formula, symmetry, case, functional, remark, theoretical smallest direct gap [eV], measured
CdHgZnSe3, Imm2, -0.75% uniaxial strain along [100], PBEsol+D3(BJ)+U, doubtful: the gap is so narrow that the bands may be crossed or inverted, 0.114, -
HfSiC2, P63mc, -1.5% biaxial strain in the (0001) plane, DFT (PBEsol), -, 0.783, -
ordered Sn0.5Ge0.5S0.5Se0.5, Pmc21, "+2% biaxial strain in the (001) plane, other dimensions held", HSE06@PBE, -, 1.481, -
Na2NbNO6, R32, at 7.5 GPa, DFT (PBE), -, 1.833, -
Pt2La2O7, Fd-3m, -, r2SCAN meta-GGA, -, 1.625, -
ordered PbSe0.5Te0.5, R-3m, -, GW (G0W0 from PBE), -, 0.860, "PbSe0.5Te0.5 (alloy, Fm-3m): band gap 0.3 eV (300 K, optical gap)"
ordered GeS0.5Te0.5, Pm, -0.8% biaxial strain in the (100) plane, DFT (PBE), doubtful: the gap is so narrow that the bands may be crossed or inverted, 0.186, -
half-Heusler ScAuSn, F-43m, -, WC, doubtful: the gap is so narrow that the bands may be crossed or inverted, 1.252, -
Hf3PbBa2O9, P4/mmm, +1.5% biaxial strain in the (110) plane, DFT (PBE), -, 3.336, -
AlBN2, P-6m2, at 2 GPa, HSE06 hybrid DFT, -, 3.452, -
SnZrS2Se2, C2, -, DFT (PBE), -, 1.040, -
NaNO2, Imm2, -1.2% biaxial strain in the (100) plane, PBE+D4, -, 2.649, "unstrained NaNO2 (Imm2): optical gap 3.22 eV (77 K, optical absorption onset)"